First-principles data

Task: estimate the DFT-LDA result for Tl3MnCl5 in I4/mcm.
Answer: magnetic moment 0.56 μB per atom

Q: What does optB88-vdW give for In2Ni3Se2 shandite?
A: The density of states within about 0.2 eV of the Fermi level is 0.579 states/eV per atom.

Task: estimate the PBEsol+DMFT result for TaRuFeIn in F-43m.
Answer: calculated band gap 0.00 eV

Task: estimate the HSE result for monoclinic Ni10Mg2As3P in C2 (+1.5% (010) biaxial strain).
Answer: calculated band gap 0.00 eV

Q: What does GGA-PBEsol give for Ba2FePtO6 in Fm-3m (+1.6% biaxial strain in the (110) plane, other dimensions held)?
A: The magnetic moment is 0.55 μB per atom.

Task: estimate the GGA-PBEsol result for orthorhombic LaGaO3 (lanthanum gallate) in Imma.
Answer: elastic Debye temperature 461.1 K

As measured, unstrained Ti2AlC (211 MAX phase, P63/mmc) has a density of 4.1 g/cm³. As measured, unstrained Ti2AlC (P63/mmc) has a = 3.04, c = 13.6 Å (powder, XRD).
Task: estimate the r²SCAN result for Ti2AlC MAX phase in P63/mmc (-3% uniaxial strain along [1-100]).
Answer: lattice constant a 2.991 Å, lattice constant c 13.79 Å, density 4.118 g/cm³, mean distance to the nearest neighbour 2.271 Å, shortest distance from C to its first shell of neighbours 2.069 Å and longest distance from C to its first shell of neighbours 2.102 Å

Q: What does r²SCAN give for tetragonal Mo3W4 in I4/mmm (-1% uniaxial deformation along [110])?
A: The volume is 15.8 Å³ per atom.

Task: estimate the SevenNet-l3i5 (machine-learned potential) result for tetragonal Mo2Ti5 in I4/mmm (remark: doubtful: it relaxed to a cell whose proportions differ from the given one's by over 8%).
Answer: shear modulus (Hill average) 18.21 GPa, Young's modulus (Hill average) 52.27 GPa, elastic constant C11 172.9 GPa, elastic constant C12 126.6 GPa, elastic constant C13 118.0 GPa and elastic constant C33 147.1 GPa

Q: What does HSE give for orthorhombic SiGe11 in C222?
A: The calculated band gap is 0.84 eV.

Q: What does r²SCAN+SOC give for tetragonal NbTiAs in P4/nmm?
A: The density of states within about 0.2 eV of the Fermi level is 0.611 states/eV per atom.

Task: estimate the r²SCAN result for rhombohedral BiIn2Cu in R3m (at p = 6 GPa).
Answer: lattice constant a 4.265 Å, lattice constant c 17.25 Å, density 9.202 g/cm³, mean distance to the nearest neighbour 2.686 Å, shortest distance from Bi to its first shell of neighbours 2.784 Å and longest distance from Bi to its first shell of neighbours 3.109 Å

Q: What does PET-OMat-S (machine-learned potential) give for monoclinic AuNa2Rb2Br2Cl in P2/m?
A: The shear modulus (Hill average) is 7.45 GPa, the Young's modulus (Hill average) is 18.86 GPa, the Poisson's ratio (Hill average) is 0.266, the longitudinal speed of sound in a polycrystal is 2.561 km/s, the transverse speed of sound in a polycrystal is 1.447 km/s and the elastic Debye temperature is 145.7 K.

Task: estimate the MGGAC result for orthorhombic Co2Fe3Rh2Ir in Fmmm.
Answer: magnetic moment 1.85 μB per atom

Task: estimate the HSE result for cubic In3S4 in P-43m.
Answer: lowest optical phonon at the zone centre (negative if imaginary) 63.25 cm⁻¹

Q: What does sX-LDA give for cubic SnPbLi2 in F-43m?
A: The density of states within about 0.2 eV of the Fermi level is 0.354 states/eV per atom and the mean Fermi velocity is 6.769 10⁵ m/s.